Simulation summary

SrAg2Ga (R-3m) (+1.6% uniaxial strain along [1-100], other dimensions held) was studied in SevenNet-0 (machine-learned potential), where its E_strained − E_unstrained equals 1.590 meV/atom and its σ_uniaxial (tensile > 0) equals 1.246 GPa.
PtPd2Ta (P4/mmm) (on the lattice of VPd2Pt) was studied in HSE06 (remark: without LO-TO splitting), where its highest Γ-point phonon frequency equals 222 1/cm.
TlInCd2F4Cl2 (I4mm) was studied in PBEsol, where its atomic volume equals 21.0 A^3/atom.
Within rVV10, Hf3S5Te (P3m1) is found to have a ΔEf of -1.53 eV per atom.
Within GFN1-xTB (tight binding), ordered GaP0.6As0.4 (Cm) (remark: without LO-TO splitting) is found to have a highest Γ-point phonon frequency of 326 1/cm.
Within r2SCAN, NiPd3In4 (Im-3m) is found to have an atomic volume of 17.0 A^3/atom.
Within rev-vdW-DF2, tungstenite (tungsten(IV) sulfide) (P6_3/mmc) (at 4 GPa) (remark: without LO-TO splitting) is found to have a highest Γ-point phonon frequency of 443 1/cm. When WS2 (P63/mmc) is measured, the highest zone-centre phonon is 438 cm⁻¹ (at 300 K, by infrared reflectance, on a pressed pellet).
Within r²SCAN+rVV10, trigonal elemental selenium (+3.38% shear strain between [0001] and [1-100]) is found to have an E_strained − E_unstrained of 2.266 meV/atom and a shearing stress (τ) of 0.808 GPa.
Within HISS, Al2Rh3Fe (P4/mmm) (-1.5% uniaxial strain along [100]) is found to have an atomic volume of 13.1 A^3/atom.
ZrNiF6 (R-3) was studied in r2SCAN (remark: without LO-TO splitting), where its highest Γ-point phonon frequency equals 665 1/cm.
ordered Mg0.2Hg0.8Se (I-4m2) was studied in HISS, where its computed VBM–CBM gap equals 0.75 eV.
Within LAK, Sn2AgYS4 (P2/m) (remark: doubtful) is found to have a mh* (harmonic average over directions) of 0.309 mₑ.
Within DD-RSH-CAM, c-zirconium oxide is found to have a computed VBM–CBM gap of 6.02 eV. When it is measured, the band gap is 5.8 eV (cubic fluorite, indirect).
Ir2Zr (Cmmm) (on the lattice of TiIr2) was studied in vdW-DF-C09, where its electronic density of states near the Fermi level (within about 0.2 eV) equals 0.527 states/eV per atom.
Within PBEsol, PtMn3 (P6_3/mmc) (on the lattice of Mn3Pb) (remark: doubtful: the cells may be in different spin or electronic states, so their differences needn't come from the stated change) is found to have an electronic density of states near the Fermi level (within about 0.2 eV) of 1.292 states/eV per atom and a spin polarisation of the electronic states near the Fermi level of -3.81 %.
Within HSE12, Ga2Au2Ba (I4/mmm) (+1.5% uniaxial strain along [001]) (remark: without LO-TO splitting) is found to have a highest Γ-point phonon frequency of 161 1/cm.